First-principles data

Be3 Te4 Zn1 (P-43m, #215), Be-site Ga, 1/12 substitution | DD-r2SCANH | computed largest eigenvalue gap in the neighborhood of the Fermi level 1.654 eV | computed HOMO-LUMO energy gap ΔE_HL 0.000 eV
In3AlAs4 (Amm2), neutral In-on-Al antisite, 32-atom cell | evGW@r2SCAN | computed largest eigenvalue gap in the neighborhood of the Fermi level 0.705 eV | computed HOMO-LUMO energy gap ΔE_HL 0.705 eV
AcCN2F (P21/m), Ge substituting for C, 1 in 6 | SCAN+rVV10 | computed largest eigenvalue gap in the neighborhood of the Fermi level 2.624 eV | computed HOMO-LUMO energy gap ΔE_HL 2.624 eV
hexagonal LiO (P63/mmc), Ge substituting for O, 1 in 16 | HSE06 | computed largest eigenvalue gap in the neighborhood of the Fermi level 3.134 eV | computed HOMO-LUMO energy gap ΔE_HL 0.096 eV | total spin moment m_s of the cell 2 μ_B | highest spin magnetic moment among all atomic sites 0.279 μ_B [measured: undoped LiO (P63/mmc): optical gap = 3.0 eV (powder, 295 K, UV/Vis diffuse reflectance)]
CoCuF6 (C2/m), Cd substituting for Cu, 1 in 4 | HSE06 (remark: doubtful: the run may have ended in a false, metastable or unconverged electronic or spin state) | computed largest eigenvalue gap in the neighborhood of the Fermi level 0.874 eV | computed HOMO-LUMO energy gap ΔE_HL 0.558 eV | total spin moment m_s of the cell 15 μ_B
β-gallium(III) oxide, Ga-site Ni (6-fold site), 25% Ni doping | r2SCAN+rVV10 (remark: doubtful: the cells may differ in a second way, such as a distortion that only some of them made, so their differences needn't come from the stated change) | computed largest eigenvalue gap in the neighborhood of the Fermi level 0.836 eV | computed HOMO-LUMO energy gap ΔE_HL 0.000 eV [measured: undoped Ga2O3 (monoclinic, C2/m): band gap = 4.9 eV]
In3 N8 Sc4 Y1 (C2/m, #12), N-site C (next to 2 In, 2 Sc and 2 Y), 1/16 substitution | HSE06 (remark: doubtful: the run may have ended in a false, metastable or unconverged electronic or spin state) | computed largest eigenvalue gap in the neighborhood of the Fermi level 0.749 eV | computed HOMO-LUMO energy gap ΔE_HL 0.000 eV | highest spin magnetic moment among all atomic sites 0.469 μ_B
F5 N2 Sb1 (Immm, #71), N-site As, 1/8 substitution | rVV10 (remark: doubtful) | computed largest eigenvalue gap in the neighborhood of the Fermi level 2.229 eV
Ba2 Cr1 Nb1 O6 (Fm-3m, #225) | HSEsol (remark: not the ground state) | computed largest eigenvalue gap in the neighborhood of the Fermi level 3.290 eV | computed HOMO-LUMO energy gap ΔE_HL 3.290 eV | highest spin magnetic moment among all atomic sites 2.595 μ_B
β-UNiO4, neutral O-site vacancy (next to 1 Ni and 2 U), periodic cell with 24 atoms | r2SCAN | computed largest eigenvalue gap in the neighborhood of the Fermi level 0.737 eV | computed HOMO-LUMO energy gap ΔE_HL 0.099 eV
Ba2 Bi1 Nb1 O6 (C2/c, #15), Ba-site Ca (site 2 of 2), 1/8 substitution | HSE06 | computed largest eigenvalue gap in the neighborhood of the Fermi level 3.945 eV | computed HOMO-LUMO energy gap ΔE_HL 3.945 eV [measured: Ba2 Bi1 Nb1 O6 (double perovskite, R-3): band gap = 2.8 eV (film, 300 K, UV-vis-NIR absorption)]
Al2SiS (I-42d) | r2SCAN0 | computed largest eigenvalue gap in the neighborhood of the Fermi level 2.545 eV | computed HOMO-LUMO energy gap ΔE_HL 2.545 eV
As1 F1 O1 (P2_1, #4), neutral As-site vacancy, periodic cell with 36 atoms | HSE06+D3(BJ) | computed largest eigenvalue gap in the neighborhood of the Fermi level 2.924 eV | computed HOMO-LUMO energy gap ΔE_HL 1.583 eV | total spin moment m_s of the cell 1 μ_B | highest spin magnetic moment among all atomic sites 0.271 μ_B
ordered Cd0.5Zn0.5Te (C2, #5) | HSE06 | computed largest eigenvalue gap in the neighborhood of the Fermi level 1.758 eV | computed HOMO-LUMO energy gap ΔE_HL 1.758 eV
orthorhombic perovskite cadmium metastannate | TASK | computed largest eigenvalue gap in the neighborhood of the Fermi level 2.475 eV | computed HOMO-LUMO energy gap ΔE_HL 2.475 eV [measured: band gap = 3.0 eV (powder)]
Cs1 Li1 Mn1 Te2 (I-4m2, #119), neutral interstitial Li, periodic cell with 45 atoms | HSE06 (remark: not the ground state) | computed largest eigenvalue gap in the neighborhood of the Fermi level 2.041 eV | computed HOMO-LUMO energy gap ΔE_HL 0.178 eV | total spin moment m_s of the cell 44 μ_B | highest spin magnetic moment among all atomic sites 4.613 μ_B